First-principles data

| Crystal | Symmetry | Case | Functional | Calculated bandgap [eV] | lab value |
|---|---|---|---|---|---|
| AsTe3 | R-3 | - | DFT-HSE06 | 0.00 | - |
| ZnGeMoO6 | Pbcn | - | DFT-HSE06 | 3.37 | - |
| Lu2TiO5 | Cmcm | - | DFT-HSE06 | 4.81 | - |
| NbVO5 | P4/nmm | - | DFT-r2SCAN | 2.17 | - |
| Ge3MoTe3O2F16 | P1 | - | r2SCAN+rVV10 | 2.23 | - |
| SrAgCuSiSe4 | I-4 | - | DFT-HSE06 | 1.47 | - |
| LiAlW2N4 | Pnnm | - | DFT-HSE06 | 1.31 | - |
| SrPbAl4O2(BO3)4 | P-1 | - | DFT-HSE06 | 5.45 | - |
| Zr18SnAs9Te17 | P3m1 | - | DFT-r2SCAN | 0.00 | - |
| ordered Sr2.5Ca0.5Ir2O9 | Pc | - | DFT-HSE06 | 2.21 | - |
| Rb2NaGdH6 | Fm-3m | - | DFT-HSE06 | 3.56 | - |
| CaMg4Se4S | I4/m | - | HSE06 with spin-orbit coupling | 3.01 | - |
| PbCu12Zn6Ge5S24 | P1 | - | r2SCANh | 0.35 | - |
| IrBe4Al | F-43m | - | DFT-HSE06 | 1.17 | - |
| CdZnTe2 | Pna21 | - | DFT-HSE06 | 1.92 | - |
| Ta6Au2C3 | R-3m | - | DFT-r2SCAN | 0.00 | - |
| InGaN2 | P-4 | - | DFT-r2SCAN | 0.57 | In0.5Ga0.5N (alloy, wurtzite, P63mc): band gap = 1.75 eV (film, 295 K, optical absorption) |
| GaVO4 (gallium orthovanadate) | Cmcm | - | HSEsol | 4.96 | - |
| Ca4Y4Mn3SnNb4O24 | P1 | - | DFT-HSE06 | 2.45 | - |
| LiCuZnSiS4 | Pc | - | DFT-HSE06 | 3.67 | - |
| ZrMoN | P4/nmm | - | r2SCAN+rVV10 | 0.00 | - |
| stillwellite-type strontium borophosphate | - | - | DFT-r2SCAN | 6.28 | - |
| ZnSe (zinc(II) selenide) | P-3m1 | - | r2SCAN+rVV10 | 2.33 | ZnSe (F-43m): band gap = 2.58 eV (298 K, direct) |
| ThCuAl | P63/mmc | - | DFT-r2SCAN | 0.00 | - |
| GdLuO3 | R-3 | - | DFT-HSE06 | 5.69 | - |
| Mn3FeCo4 | R-3m | - | DFT-r2SCAN | 0.00 | - |
| Ba2PdO3 | Immm | - | G0W0 with spin-orbit coupling | 1.70 | - |
| Mg2C3 (dimagnesium tricarbide) | C2/m | - | DFT-HSE06 | 2.30 | - |
| BaW32Al4Ge4B32 | Cmmm | - | DFT-r2SCAN | 0.00 | - |
| ordered Mg0.5Cd0.5Te | I-42d | - | DD-RSH-CAM with spin-orbit coupling | 2.70 | - |
| Al3BC3 | P-3c1 | - | DFT-r2SCAN | 2.10 | - |
| Ag24TeS7Br8 | P-1 | no spin | r2SCANh | 1.34 | - |